When TiNbSi4 (Amm2) is calculated with PET-MAD-S 1.6 (machine-learned potential), the lowest optical phonon at the zone centre (negative if imaginary) is 155.3 cm⁻¹.
We ran revPBE on the (11-20) surface of Ta2AsP (P-6m2) (8.3 Å film) and found that its density of states within about 0.2 eV of the Fermi level is 0.440 states/eV per atom.
We ran DFT-PBE on a (10-10) slab of titanium chromium selenide (TiCrSe2) (P-3m1, No. 164) (slab thickness = 6.4 Å) and found that its magnetic moment is 1.00 μB per atom.
We ran SevenNet-0 (machine-learned potential) on Zn substituting for Rh in RhAl3 (P4/mmm) (1 in 8) and found that its substitution energy is 2.52 eV.
We ran MACE-MPA-0 (machine-learned potential) on a neutral Se-on-S antisite in a sheet of MoSSe (36-atom cell, from the pure elements) and found that its formation energy is 0.26 eV.
Measurements on undoped YTaO4 (C2/c) find a band gap of 5.0 eV (transmittance). When calcium at the yttrium position (Ca_Y) in fergusonite yttrium tantalate (C2/c, No. 15) (substitution level 1/4) is calculated with DFT-HSE06, the calculated widest gap near the Fermi level is 5.161 eV, the calculated gap between filled and empty levels is 0.196 eV, the net spin moment of the cell is 1 μB and the largest spin moment on one atom is 0.281 μB.
We ran r2SCAN+D3(BJ) on a sheet of InGaSSe (R3m) (2 layers) (remark: doubtful) and found that its electron affinity is 4.29 eV.
We ran MS2 on a 2D slab of 3R-molybdenum diselenide (1 monolayer) and found that its ionization energy is 5.46 eV.
As measured, GaAlO3 (alloy, R-3c) has a band gap of 6.45 eV (film, XPS energy-loss onset). We ran HSE06@PBE on a (11-20) slab of gallium aluminum oxide (GaAlO3) (R3c, No. 161) (slab thickness = 7.3 Å) and found that its calculated band gap is 3.96 eV.
When a (001) slab of osbornite (titanium mononitride) (slab thickness = 6.4 Å) is calculated with DFT-PBE, the surface energy is 1.24 J/m².
As measured, SiO2 (amorphous) has an ionisation energy of 9.4 eV. When the alpha-cristobalite silicon dioxide(100) surface (P41212, No. 92) (slab thickness = 12.7 Å) is calculated with DFT-PBE, the ionization energy is 7.25 eV.
When the ordered Mg0.5Zn0.5O(11-20) surface (R3m, No. 160) (slab thickness = 6.5 Å) is calculated with SevenNet-0 (machine-learned potential), the surface energy is 1.12 J/m².
We ran PET-MAD-S 1.6 (machine-learned potential) on a neutral niobium vacancy (V_Nb) (next to 2 Nb, 8 Si and 2 Ti) in niobium titanium silicide (Nb3Ti5Si8) (Cmmm, No. 65) (32-atom supercell, referenced to the pure elements) and found that its formation energy is 1.25 eV.
We ran DFT-PBE on tantalum tungsten silicide (TaWSi4) (Cmmm, No. 65) (remark: doubtful: it includes the strain energy of another functional's geometry) and found that its formation energy is -0.38 eV per atom.
We ran PET-OMat-S (machine-learned potential) on a (010) slab of titanium tantalum germanide (TiTaGe2) (Amm2, No. 38) (slab thickness = 4.5 Å) (remark: doubtful) and found that its surface energy is 1.39 J/m².
When the (110) surface of GeSiO4 (C2221) (15.2 Å film) is calculated with DFT-PBE, the electron affinity is 4.30 eV.
We ran WC on the rocksalt yttrium arsenide(001) surface (Fm-3m, No. 225) (slab thickness = 17.2 Å) (remark: doubtful) and found that its work function is 4.08 eV.
When manganese at the chromium position (Mn_Cr) in niobium molybdenum chromium nitride (NbMo2CrN4) (P-6m2, No. 187) (substitution level 1/4) is calculated with DFT-PBEsol (remark: doubtful), the lattice constant a is 2.820 Å, the lattice constant c is 11.06 Å, the mean distance from the doped site to its 6 nearest neighbours is 2.050 Å and the change in volume per atom is 0.014 %.
We ran DFT-PBEsol on the antifluorite potassium telluride(111) surface (slab thickness = 9.5 Å) and found that its electron affinity is 1.52 eV.
When beryllium tin arsenide (BeSnAs2) (R3m, No. 160) is calculated with SCAN (remark: doubtful: the gap is so narrow that the bands may be inverted), the hole mass (harmonic mean over directions) is 0.078 m_e.
When the anticotunnite disodium sulfide(010) surface (slab thickness = 6.5 Å) is calculated with DFT (LDA), the electron affinity is 2.70 eV.
When phosphorus at the sulfur position (P_S) in Hf2CS (R-3m, No. 166) (substitution level 1/7) is calculated with DFT-PBE, the lattice constant a is 3.411 Å, the lattice constant c is 17.99 Å, the mean distance from the doped site to its 6 nearest neighbours is 2.649 Å and the change in volume per atom is 0.063 %.
We ran DFT-PBEsol on phosphorus at the nitrogen position (P_N) in δ′-dititanium nitride (substitution level 1/10) (remark: doubtful: it includes the strain energy of another functional's geometry) and found that its substitution energy is 4.28 eV.
When iron cobalt boride (FeCoB2) (Amm2, No. 38) is calculated with SevenNet-l3i5 (machine-learned potential), the lowest optical phonon at the zone centre (negative if imaginary) is 204.9 cm⁻¹.
When Hg3PbS4 (Pm-3m) is calculated with WC, the density of states within about 0.4 eV of the Fermi level is 0.253 states/eV per atom.
In experiments on Mn3Si (Fm-3m), a = 5.722 Å (cubic DO3 (ordered Fe3Al type), powder X-ray diffraction) and the density is 6.71 g/cm³ (low temperature form, pycnometry). When Mn3Si (Fm-3m) is calculated with DFT-PBE (remark: doubtful), the lattice constant a is 5.642 Å, the density is 7.133 g/cm³, the mean distance to the nearest neighbour is 2.443 Å and the shortest distance between two atoms is 2.443 Å.
We ran DFT-PBE on Ba4SnPbO8 (P2/m) and found that its electron effective mass is 0.50 electron masses.
In the lab, HgTe (F-43m) shows a = 6.453 Å and a density of 8.0855 g/cm³ (sphalerite, 298 K, X-ray density). When HgTe (F-43m) is calculated with DFT-PBEsol, the lattice constant a is 6.510 Å, the density is 7.902 g/cm³, the mean distance to the nearest neighbour is 2.819 Å and the mean distance from Hg to its 4 nearest neighbours is 2.819 Å.
When the ordered Sn0.6Ge0.4(100) surface (P4/mbm, No. 127) (slab thickness = 4.0 Å) is calculated with WC (remark: doubtful: it includes the strain energy of another functional's geometry), the surface energy is 0.47 J/m².
We ran DFT-PBE on a neutral nitrogen self-interstitial (N_i) in ordered In0.5Ga0.5N (P3m1, No. 156) (36-atom supercell, referenced to the pure elements) and found that its formation energy is 3.14 eV.
We ran PW91 on a (110) slab of niningerite (magnesium sulphide) (slab thickness = 11.0 Å) and found that its ionization energy is 5.13 eV.
When a (10-10) slab of Ti3Nb3Bi2 intermetallic (R32, No. 155) (slab thickness = 4.3 Å) is calculated with DFT-PBEsol, the work function is 3.88 eV.